Simulation summary

DFT (PBEsol) predicts that MnCoNi$_6$ (C2/m, #12) (biaxially strained by +1% in the (001) plane, cell otherwise fixed) has a magnetic moment of 1.10 μB/atom. PW91 gives BaMgS2 (R-3m) a computed smallest direct gap of 2.578 eV. DFT (PBE) predicts that ordered K$_{0.5}$Na$_{0.5}$BiO$_3$ (R3, #146) (same cell size and shape as KNaNb$_2$O$_6$) has a computed smallest direct gap of 1.693 eV. PET-OMat-S (machine-learned potential) gives SbAlPAs (Cc) (remark: doubtful: it relaxed to a cell whose proportions differ from the given one's by over 8%) a formation energy of -0.10 eV/atom. DFT (r2SCAN) predicts that ζ-FeZn$_{13}$ (biaxially strained by +1.5% in the (001) plane, cell otherwise fixed) has a density of states within about 0.4 eV of the Fermi level of 0.290 states/eV per atom. PET-OMAD-S+D3(BJ) (machine-learned potential) predicts that ordered In$_{0.75}$Ga$_{0.25}$Se (P3m1, #156) (under biaxial strain of -2% in the (0001) plane) has an energy relative to the unstrained cell of 6.195 meV/atom and a mean in-plane stress, positive in tension of -1.942 GPa. DFT (PBE) gives ordered W$_{0.5}$Mo$_{0.5}$N (P3m1, #156) (under biaxial strain of +2% in the (0001) plane) a lattice constant a of 5.847 Å, a lattice constant c of 5.650 Å, a density of 12.22 g/cm³, a mean distance to the nearest neighbour of 2.170 Å, a shortest distance from N to its first shell of neighbours of 2.151 Å and a longest distance from N to its first shell of neighbours of 2.251 Å. In experiments on SiC (P63mc), the density is 3.21 g/cm³ (6H, calculated from cell, X-ray) and a = 3.08, c = 15.12 Å (6H, 298 K). rVV10 gives 6H-SiC (P63mc) a density of 3.140 g/cm³, a mean distance to the nearest neighbour of 1.901 Å, a lattice constant a of 3.105 Å, a lattice constant c of 15.24 Å and a shortest distance from Si to another atom of 1.900 Å. DFT (LDA) gives Ba$_2$SbTaO$_6$ (Fm-3m, #225) a computed band gap of 1.53 eV. DFT (PBEsol) predicts that Hg2ZnTe3 (C2) has an electron effective mass of 0.23 m_e. DFT (PBEsol) gives a 2D sheet of ordered Zr$_{0.5}$Ti$_{0.5}$Te$_2$ a density of states within about 0.2 eV of the Fermi level of 0.419 states/eV per atom. DFT (PBE) predicts that NbHfP (Pnma, #62) has a density of states within about 0.4 eV of the Fermi level of 0.543 states/eV per atom. DFT (PBE) gives GeSiCSn (P3m1, #156) (12 GPa) a volume of 16.8 Å³/atom. DFT (PBE) gives SmNi₂SiC (Cmcm, No. 63) a lattice constant a of 3.765 Å, a lattice constant b of 10.83 Å and a lattice constant c of 6.763 Å. DFT (PBEsol) gives Sr3HfTiO7 (I4mm) (+2% biaxial strain in the (110) plane) a volume of 14.0 Å³/atom. RPBE predicts that TaSi$_3$C$_4$ (P3m1, #156) (remark: doubtful: it includes the strain energy of another functional's geometry) has a formation energy of -0.05 eV/atom. MACE-MPA-0 (machine-learned potential) predicts that TiRuO3 (R3c) (-3% biaxial strain in the (0001) plane) has an energy relative to the unstrained cell of 10.82 meV/atom and a mean in-plane stress, positive in tension of -5.869 GPa. DFT (PBEsol) predicts that ordered W$_{0.5}$Mo$_{0.5}$O$_3$ (P4/mmm, #123) (16 GPa) has a volume of 12.9 Å³/atom. rev-vdW-DF2 gives ordered SnS$_{0.25}$Se$_{0.625}$Te$_{0.125}$ (Pm, #6) a hole mass (harmonic mean over directions) of 0.422 m_e. DFT (PBE) predicts that Ta2NbCN2 (Pm) (+0.75% uniaxial strain along [010]) has a density of states within about 0.2 eV of the Fermi level of 0.228 states/eV per atom, an energy relative to the unstrained cell of 1.181 meV/atom and a uniaxial stress, positive in tension of 4.320 GPa. Experiment gives TiRh (P4/mmm) a volume of 14.95 Å³/atom (diffraction). PET-OMAD-S (machine-learned potential) predicts that CsCl-type TiRh has a volume of 14.4 Å³/atom. When Ni (Fm-3m) is measured, the bulk modulus is 186 GPa (isothermal). DFT (LDA) gives fcc nickel a bulk modulus of 265 GPa. DFT (PBE) gives MgZnO2 (P3m1) (remark: doubtful: it includes the strain energy of another functional's geometry) a formation energy of -2.04 eV/atom. PET-OMat-S (machine-learned potential) predicts that PdNiSi (P-62m, #189) (+4.5% axial strain in the [0001] direction) has a volume of 12.9 Å³/atom.